## shandite-type Co3Sn2S2
PBE results
magnetization M: 0.11 μB per atom
experimental value: saturation moment per atom = 0.1314 μB (single crystal, magnetisation)

## InAl2As3 (indium aluminum arsenide) in P3m1
HSE06@PBE results
calculated E_gap: 1.33 eV

## SiWO4 in Cmmm
PET-MAD-S 1.6 (machine-learned potential) results
atomic volume: 9.3 Å3/atom

## Ag6SiCrO8 in R3, at the lattice parameters of Ag6SiMoO8
PBEsol+U results
remark: doubtful: it relaxed to a cell whose proportions differ from the given one's by over 8%
average electron effective mass: 0.81 m_0

## GaAs (gallium monoarsenide) in P6_3/mmc
PBEsol results
remark: without LO-TO splitting
highest Γ-point phonon frequency: 158 1/cm
experimental value: GaAs (F-43m): highest zone-centre phonon = 269.1 cm⁻¹ (polycrystal, 295 K, micro-Raman)

## MnCoS (manganese cobalt sulfide) in F-43m
WC results
magnetization M: 1.33 μB per atom

## ZrSi3C2Ge2 in R3m, at 2.5 GPa
GFN1-xTB (tight binding) results
DOS near EF (about ±0.2 eV): 0.588 states/eV per atom

## SnGe2Se2Te in Immm
MACE-MPA-0 (machine-learned potential) results
atomic volume: 25.9 Å3/atom

## intermetallic Ti12In2TlSn in P-6m2, +2.25% [0001] uniaxial strain
PW91 results
DOS near EF (about ±0.4 eV): 1.232 states/eV per atom

## Cd2CrO4 (cadmium chromium oxide) in Fmmm
PBEsol results
remark: not the ground state
enthalpy of formation: -1.30 eV atom⁻¹

## TiPdSi2 (titanium palladium silicide) in Pmc2_1
PET-MAD-S 1.6 (machine-learned potential) results
enthalpy of formation: -0.48 eV atom⁻¹

## NbSnS4 (niobium tin sulfide) in P-6m2
LDA results
bulk modulus B: 59 GPa

## TiTaO4 in Cmmm, at 5 GPa
PBEsol results
lattice parameter a: 6.581 Å
lattice constant b: 6.703 Å
c: 2.963 Å
mass density: 7.439 g/cm³
mean nearest-neighbour distance: 1.980 Å
smallest first-neighbour distance of oxygen: 1.975 Å

## Hf5ZrN6 (hafnium zirconium nitride) in P2/m, +1% [010] uniaxial strain
r2SCAN results
calculated E_gap: 0.00 eV

## InGaPSb in P3m1, at the lattice parameters of InAlPSb
PBE results
softest optical mode frequency at q = 0 (negative if unstable): 44.32 1/cm

## Zr6Co8Ni8Ga7 in Fm-3m
PBE results
magnetization M: 0.00 μB per atom